Computed values

With LDA, we obtain for TlInAsI (space group Fmmm, No. 69) (remark: doubtful) a mean density of states in a window of roughly ±0.2 eV centred on EF of 0.189 states/eV per atom.

Calculations on SrCaZrTiO6 (space group Pmm2, No. 25) with PBEsol (remark: without LO-TO splitting) yield an ω_max(Γ) of 815 cm^-1.

Calculations on Mg2ZrSnO6 (space group Fm-3m, No. 225) with B3LYP yield a calculated VBM–CBM gap of 2.69 eV.

Calculations on Cd2LiGe (space group F-43m, No. 216) (under 1.5 GPa pressure) with r²SCAN+D3(BJ) yield a mean atomic volume of 18.4 Å³/atom.

Calculations on orthorhombic W2C ([001] axis strained uniaxially by +0.8%) with PBEsol yield a lowest q = 0 optical phonon frequency ν_opt (minus sign if imaginary) of 102.8 cm^-1.

Calculations on HfTa2Nb4N7 (space group Cm, No. 8) ((001)-plane biaxial strain: +1%, cell clamped out of plane) with vdW-DF-C09 yield a mean density of states in a window of roughly ±0.4 eV centred on EF of 0.372 states/eV per atom.

With rSCAN, we obtain for HfTiN (space group Cmmm) a mean density of states in a window of roughly ±0.2 eV centred on EF of 0.430 states/eV per atom.

With PBE, we obtain for Fe6SnAs (space group P-6m2, No. 187) a mean atomic volume of 13.3 Å³/atom.

With SevenNet-0 (machine-learned potential), we obtain for Y2GeSiO7 (space group Cm, No. 8) a ΔHf of -2.95 eV/atom.

With rev-vdW-DF2, we obtain for CuInSiO4 (space group I2_12_12_1, No. 24) (remark: doubtful: it includes the strain energy of another functional's geometry) a ΔHf of -1.82 eV/atom.

With PET-MAD-S 1.6 (machine-learned potential), we obtain for Cu2PbO2 (space group C2/c, No. 15) a mean atomic volume of 14.9 Å³/atom. In the lab, Cu2PbO2 (C2/c) shows a volume of 15.08 Å³/atom (diffraction).

Calculations on HfZr2GeO8 (space group Amm2, No. 38) (under 1.5 GPa pressure) with PBE0@PBE yield a calculated smallest direct gap of 5.051 eV.

Calculations on Sr3Ti2SnO9 (space group P4/mmm, No. 123) with TPSS yield a mean atomic volume of 12.7 Å³/atom.

Calculations on Pb2ZrSnO6 (space group P4/mmm, No. 123) with HSE06@PBE yield a calculated VBM–CBM gap of 3.57 eV.

Calculations on Re2O4Cl5 (space group P1, No. 1) ((001)-plane biaxial strain: +1.5%) with rev-vdW-DF2 yield a highest spin moment of any atom of 0.708 μ_B, an elastic strain energy of 0.145 meV per atom and an average in-plane stress (σxx + σyy)/2 (tensile > 0) of 0.277 GPa.

Calculations on MoP (space group Pnma) with PBEsol yield a mean density of states in a window of roughly ±0.2 eV centred on EF of 0.511 states/eV per atom.

Calculations on Mn2Fe2N (space group Cmmm) with MACE-MPA-0 (machine-learned potential) (remark: without LO-TO splitting) yield an ω_max(Γ) of 513 cm^-1.

With PBE, we obtain for LuGa3 (space group Pm-3m) a mean density of states in a window of roughly ±0.2 eV centred on EF of 0.378 states/eV per atom, an average Fermi velocity of 8.060 10⁵ m/s, a polycrystalline shear modulus in the Voigt-Reuss-Hill approximation of 37.43 GPa, a modulus of elasticity (Hill average) of 95.31 GPa, a C11 of 117.5 GPa and a C12 of 46.30 GPa.

With LDA, we obtain for Cd6S3Se2Te (space group Cm) (+0.5% uniaxial strain along [100]) an elastic strain energy of 0.070 meV per atom and a uniaxial tensile stress (negative in compression) of 0.240 GPa.

With PBE, we obtain for ZrTi3O8 (space group P2/m, No. 10) ((100)-plane biaxial strain: -1.5%) a directionally averaged hole effective mass (harmonic mean) of 3.129 mₑ, an elastic strain energy of 4.968 meV per atom and an average in-plane stress (σxx + σyy)/2 (tensile > 0) of -4.495 GPa.

With SCAN, we obtain for GePb6C (space group Pm, No. 6) a mean density of states in a window of roughly ±0.2 eV centred on EF of 0.428 states/eV per atom.

Calculations on GeSiO4 (space group P2_1, No. 4) with HSE06@PBE yield a calculated smallest direct gap of 6.227 eV.

With rev-vdW-DF2, we obtain for Mo3VSe4Te4 (space group Cm, No. 8) ([100] axis strained uniaxially by +0.5%) a mean density of states in a window of roughly ±0.4 eV centred on EF of 0.482 states/eV per atom, an elastic strain energy of 0.063 meV per atom and a uniaxial tensile stress (negative in compression) of 0.189 GPa.

With GFN1-xTB (tight binding), we obtain for BN (space group Fmm2, No. 42) ([100] axis strained uniaxially by +1.2%) an elastic strain energy of 3.134 meV per atom and a uniaxial tensile stress (negative in compression) of 8.962 GPa.